Simulation summary

| Crystal | Symmetry | System | Functional | Result | expt. |
|---|---|---|---|---|---|
| Ba₂TiSnO₆ | Fm3̄m, no. 225 | - | LDA | lattice constant a 8.049 Å; density 6.842 g/cm³; mean distance to the nearest neighbour 2.148 Å | - |
| rocksalt GeS | - | - | PBEsol | bulk modulus 73 GPa | GeS (alpha-SnS type, Pnma): bulk modulus 40.7 GPa |
| ordered NiGe₀.₂₅Si₀.₇₅ | Pm, no. 6 | - | PBEsol | volume 12.1 Å³ per atom | - |
| WRu3 | P63/mmc | - | PBE | density of states within about 0.2 eV of the Fermi level 1.027 states/eV per atom | - |
| CrBi2S2Te2 | - | sheet | PBEsol | computed band gap 0.00 eV | - |
| Mn₃BN₃ | P4/mmm, no. 123 | - | r2SCAN | magnetic moment 1.79 μB per atom | - |
| 3R-CuAlO₂ | - | - | PBEsol | volume 9.9 Å³ per atom | volume 10.04 Å³/atom (diffraction) |
| Na₂ZnSe₂ | Ibam, no. 72 | - | HSE06@PBE | computed band gap 2.67 eV | band gap 2.9 eV (powder, diffuse reflectance) |
| ordered InTe₀.₅Se₀.₅ | P6̄m2, no. 187 | +1.5% biaxial strain parallel to (0001) | LDA | volume 32.0 Å³ per atom | - |
| K5PS4Cl2 | Amm2 | - | PET-OMAD-S (machine-learned potential) | shear modulus (Hill average) 8.18 GPa; Young's modulus (Hill average) 20.65 GPa; Poisson's ratio (Hill average) 0.263; longitudinal speed of sound in a polycrystal 3.599 km/s; transverse speed of sound in a polycrystal 2.042 km/s; elastic Debye temperature 217.5 K | - |
| Zr₂VSnSe₈ | P3̄m1, no. 164 | - | vdW-DF-cx | computed band gap 0.00 eV | - |
| Co | Fm3̄m, no. 225 | - | r2SCAN | bulk modulus 211 GPa | bulk modulus 187 GPa (fcc) |
| Ca2CdSnCl8 | P4mm | - | LDA | computed band gap 1.47 eV | - |
| ScNi2 | Fd-3m | - | PBE | density of states within about 0.2 eV of the Fermi level 0.766 states/eV per atom | - |
| Si₃C₂ | Cm, no. 8 | uniaxial [010] strain of +1.6% | PBE | volume 12.2 Å³ per atom | - |
| ordered CrI₀.₅Br₂.₅ | - | sheet, biaxially strained in plane by -1% | PBEsol | mean distance to the nearest neighbour 2.497 Å; height between the outermost atoms 3.054 Å; shortest distance from Cr to its first shell of neighbours 2.472 Å; longest distance from Cr to its first shell of neighbours 2.662 Å | - |